DFT results

Compound  Space group  System  Functional  Remark  V/N [Å³ per atom]  experiment
Hf2SSeTe2  P3m1  -  r²SCAN+rVV10  -  27.3  -
open-framework Si (Si24)  -  -  spline MEAM (force field)  -  21.0  Si (Fd-3m): volume 20.02 Å³/atom (diffraction)
LaAu2ZnGe  I-4m2  -  PBEsol  -  20.5  -
MoNb7C4  P3m1  -  PET-MAD-S 1.6 (machine-learned potential)  -  13.9  -
HgAgLiSiSe3Te  P1  -  HSE06  -  26.4  -
YScZr  I4mm  -  optB88-vdW  -  25.8  -
Sn3CSi2  Imm2  -  SG4  doubtful: it relaxed to a cell whose proportions differ from the given one's by over 8%  21.5  -
Sn3Fe3Ru3TiHf2  Imm2  -  r²SCAN  -  15.2  -
AgAlO2  P63/mmc  +2.25% uniaxial strain along [1-100]  PBEsol  -  11.1  unstrained AgAlO2 (P63/mmc): volume 11.09 Å³/atom (diffraction)
ZnMgLa2N  P4/mmm  -  HISS  -  22.8  -
Ir4Ti3HfY2  C222  under uniaxial strain of -0.8% in the [100] direction  r²SCAN+SOC  -  19.7  -
RhLa2  R-3m  -  PBEsol  doubtful: it relaxed to a cell whose proportions differ from the given one's by over 8%  29.4  -